At the DD-r2SCANH level, tetragonal FrLiWO4 (I-4) shows a calculated widest gap near the Fermi level of 8.029 eV and a calculated gap between filled and empty levels of 8.029 eV.
At the HSE12s level, Pt_Al in monoclinic WAlO4 (C2/m) (on 1 of 8 sublattice sites) shows a calculated widest gap near the Fermi level of 1.010 eV, a calculated gap between filled and empty levels of 0.739 eV, a net spin moment of the cell of 1 μB and a largest spin moment on one atom of 0.446 μB.
According to HSE06, Sb substituting for In in chalcopyrite CuInS2 (I-42d) (1 in 8) has a calculated widest gap near the Fermi level of 0.976 eV and a calculated gap between filled and empty levels of 0.976 eV. As measured, undoped CuInS2 (chalcopyrite, I-42d) has a band gap of 1.5 eV.
According to HSE06, Co_Fe in orthorhombic K2FeC4O4 (Fddd) (on 1 of 4 sublattice sites) has a calculated widest gap near the Fermi level of 2.505 eV, a calculated gap between filled and empty levels of 0.950 eV, a net spin moment of the cell of 1 μB and a largest spin moment on one atom of 0.337 μB.
At the GW (G0W0 from r2SCAN) level, Pd substituting for V in InVO4 (Cmcm) (1 in 6) shows a calculated widest gap near the Fermi level of 2.193 eV and a calculated gap between filled and empty levels of 2.193 eV.
According to vdW-DF3-opt2, Bi_Ga in delafossite CuGaO2 (R-3m) (dopant: Bi, 7.69%) has a calculated widest gap near the Fermi level of 1.149 eV and a calculated gap between filled and empty levels of 1.149 eV. In the lab, undoped CuGaO2 (R-3m) shows a band gap of 2.55 eV (powder, optical absorption).
According to optB88-vdW, Mg2C3 (C2/m) has a calculated widest gap near the Fermi level of 1.681 eV and a calculated gap between filled and empty levels of 1.681 eV.
At the HSE06 level, N substituting for O in Ba2FeNbO6 (Fm-3m) (1 in 24) (remark: not the ground state) shows a calculated widest gap near the Fermi level of 1.060 eV, a calculated gap between filled and empty levels of 1.060 eV, a net spin moment of the cell of 19 μB and a largest spin moment on one atom of 4.191 μB.
At the r2SCAN level, orthorhombic ordered Rb0.6Li0.4I (Immm) shows a calculated widest gap near the Fermi level of 4.215 eV and a calculated gap between filled and empty levels of 4.215 eV.
According to PBEsol, Ni_Sn in orthorhombic SnS (Pnma) (on 1 of 16 sublattice sites) (remark: doubtful: it relaxed to a cell whose proportions differ from the given one's by over 8%) has a calculated widest gap near the Fermi level of 0.266 eV and a calculated gap between filled and empty levels of 0.000 eV. When undoped SnS (orthorhombic, Pnma) is measured, the band gap is 1.08 eV.
According to HSE06, tetragonal Cs2PoCl2Br4 (I4/mmm) has a calculated widest gap near the Fermi level of 3.579 eV and a calculated gap between filled and empty levels of 3.579 eV.
At the HSE06 level, orthorhombic CsHO (Pnma) shows a calculated widest gap near the Fermi level of 5.251 eV and a calculated gap between filled and empty levels of 5.251 eV.
At the HSE06 level, Ge_As (site 1 of 2) in tetragonal Ba8AgAs5 (I-4) (dopant: Ge, 10%) (remark: doubtful) shows a calculated widest gap near the Fermi level of 0.706 eV and a calculated gap between filled and empty levels of 0.706 eV.
At the HSE06 level, a neutral Ga-on-N antisite (next to 1 B) in Ga2BN3 (Imm2) (30-atom cell) shows a calculated widest gap near the Fermi level of 1.792 eV and a calculated gap between filled and empty levels of 1.792 eV.
According to HSE06, neutral V_Se (next to 2 Cd and 2 Zn) in monoclinic Cd2HgZn3Se6 (Cm) (36-atom host supercell) has a calculated widest gap near the Fermi level of 1.644 eV and a calculated gap between filled and empty levels of 1.644 eV.
At the HSE06 level, monoclinic ordered Hg0.375Zn0.625Te (Cm) shows a calculated widest gap near the Fermi level of 1.101 eV and a calculated gap between filled and empty levels of 1.101 eV.
According to HSE06, Pt_Cu (site 2 of 2) in enargite-type Cu3PSe4 (on 1 of 12 sublattice sites) has a calculated widest gap near the Fermi level of 0.609 eV and a calculated gap between filled and empty levels of 0.000 eV. When undoped Cu3PSe4 (Pmn21) is measured, the band gap is 1.35 eV (optical band gap).
According to Hartree-Fock, trigonal TiSnS4 (P3m1) has a calculated widest gap near the Fermi level of 7.668 eV and a calculated gap between filled and empty levels of 7.668 eV.
According to r2SCAN, neutral Cr_i in cubic K2NaCrH6 (Fm-3m) (30-atom host supercell) (remark: doubtful: the moment doesn't fit the electron count, so bands are partly filled on this k-mesh) has a calculated widest gap near the Fermi level of 0.224 eV and a calculated gap between filled and empty levels of 0.000 eV.
According to vdW-DF-cx, a vanadium-on-Hf substitution in tetragonal HfO2 (P42/nmc) (dopant: V, 12.5%) (remark: doubtful) has a calculated widest gap near the Fermi level of 2.314 eV. Experiment gives HfO2 (phase not stated) a band gap of 5.6 eV (approximate, gate dielectric).
At the B1WC level, neutral I_i in tetragonal AgTlI2 (I4/mcm) (32-atom host supercell) shows a calculated widest gap near the Fermi level of 1.181 eV, a calculated gap between filled and empty levels of 1.181 eV, a net spin moment of the cell of 1 μB and a largest spin moment on one atom of 0.316 μB.
According to BLYP, B_Ge in monoclinic ordered BeGeP0.5As1.5 (C2) (on 1 of 8 sublattice sites) has a calculated widest gap near the Fermi level of 0.767 eV and a calculated gap between filled and empty levels of 0.000 eV.
At the r2SCAN level, In2Al5As7 (Cm) shows a calculated widest gap near the Fermi level of 1.677 eV and a calculated gap between filled and empty levels of 1.677 eV.
At the r2SCAN+rVV10 level, orthorhombic ordered W0.25Mo0.75SSe (Pmm2) shows a calculated widest gap near the Fermi level of 0.914 eV and a calculated gap between filled and empty levels of 0.914 eV.